According to LDA, CoSnH3 (Cmcm) has a volume of 9.6 Å³/atom.

At the PBEsol level, LaYO3 (P3m1) shows a volume of 14.7 Å³/atom.

At the PBEsol level, YNb (Pm-3m) shows a volume of 22.3 Å³/atom.

According to PBE+D3(BJ), InAl₂N₃ (P-3m1) has a volume of 11.7 Å³/atom.

According to rev-vdW-DF2, TaMoS₂Se₂ (P-6m2) has a volume of 20.0 Å³/atom.

At the rev-vdW-DF2 level, MnPS3 (C2/m) (+3% biaxial strain in the (001) plane) shows a volume of 20.9 Å³/atom.

At the PBE level, RuNi6Al (P4/mmm) (+0.8% uniaxial strain along [110]) shows a volume of 11.6 Å³/atom.

At the PBE level, NbWO₅ (I4mm) (at a pressure of 3 GPa) shows a volume of 18.2 Å³/atom.

At the PBE level, ZrVN2 (P-3m1) (remark: doubtful) shows a volume of 10.8 Å³/atom.

As measured, unstrained MgO (Fm-3m) has a volume of 9.34 Å³/atom (296 K, diffraction). At the LDA level, B1 magnesia (-0.8% uniaxial strain parallel to [111]) shows a volume of 9.0 Å³/atom.

According to PBE, CdSnSi₂O₇ (C2) (biaxially strained by -1.5% in the (001) plane) has a volume of 12.2 Å³/atom.

At the PBEsol level, ordered CuGa₀.₅Al₀.₅O₂ (P-3m1) (-1% uniaxial strain parallel to [11-20]) shows a volume of 10.4 Å³/atom.

According to PBE, In₆NP₃Sb₂ (P3m1) (-1.6% uniaxial strain parallel to [1-100]) has a volume of 27.5 Å³/atom.

At the r2SCAN+D3(BJ) level, WMoSe4 (P-6m2) (-1% biaxial strain in the (0001) plane) shows a volume of 20.2 Å³/atom.

At the LDA level, 2H-aluminium phosphide shows a volume of 20.0 Å³/atom.

In experiments on Co (Fm-3m), the volume is 11.13 Å³/atom (diffraction). According to PBEsol, cobalt (Im-3m) has a volume of 10.6 Å³/atom.

At the SevenNet-0 (machine-learned potential) level, MoRhNi2 (P3m1) shows a volume of 13.2 Å³/atom.

At the PBE+D3(BJ) level, InAlS3 (Cm) shows a volume of 20.7 Å³/atom.

At the MACE-MPA-0 (machine-learned potential) level, ordered W₀.₅Mo₀.₅Ru₃ (P-6m2) (biaxially strained by -4.5% in the (11-20) plane) shows a volume of 13.9 Å³/atom.

According to r2SCAN+D3(BJ), TaMo₃S₅Te₃ (Pm) (+2.4% uniaxial strain parallel to [100]) has a volume of 21.1 Å³/atom.

According to r2SCAN, HfTiO4 (R-3m) has a volume of 9.9 Å³/atom.

According to PBEsol, SrZn₂As₂ (P-3m1) has a volume of 21.9 Å³/atom.

When Ga2O3 (C2/m) is measured, the volume is 10.44 Å³/atom (273 K, diffraction). According to PBE, Rh2O3(II)-type gallium(III) oxide has a volume of 9.8 Å³/atom.

As measured, unstrained Mg2P2O7 (C2/m) has a volume of 10.69 Å³/atom (diffraction). At the MACE-MPA-0 (machine-learned potential) level, beta-magnesium diphosphate (C2/m) (biaxially strained by -1.6% in the (001) plane) shows a volume of 10.8 Å³/atom.

According to MACE-MPA-0 (machine-learned potential), Ni2In-type MnNiGe has a volume of 13.0 Å³/atom.

At the MACE-MPA-0 (machine-learned potential) level, WCoAl (P3₁12) shows a volume of 13.4 Å³/atom.

Experimentally, unstrained Si3N4 (P63/m) has a volume of 10.39 Å³/atom (150 K, diffraction). According to r2SCAN+D3(BJ), spinel silicon nitride (biaxially strained by -1.5% in the (001) plane) has a volume of 8.0 Å³/atom.

According to PET-OMAD-S+D3(BJ) (machine-learned potential), In2AlGaO6 (R3) (+2.4% biaxial strain in the (0001) plane) has a volume of 11.0 Å³/atom.

In experiments on InP (F-43m), the volume is 25.41 Å³/atom (diffraction). At the GFN1-xTB (tight binding) level, rock-salt indium(III) phosphide (Fm-3m) shows a volume of 20.1 Å³/atom.

At the PET-OMat-S (machine-learned potential) level, NaZnHCl₂ (Pmmm) (at a pressure of 15 GPa) shows a volume of 14.1 Å³/atom.

According to PET-OMat-S (machine-learned potential), Li2Co3Ni3C2 (P-4m2) has a volume of 10.3 Å³/atom.

According to PBEsol, Sr₂HfSnO₆ (P4/mmm) has a volume of 13.6 Å³/atom.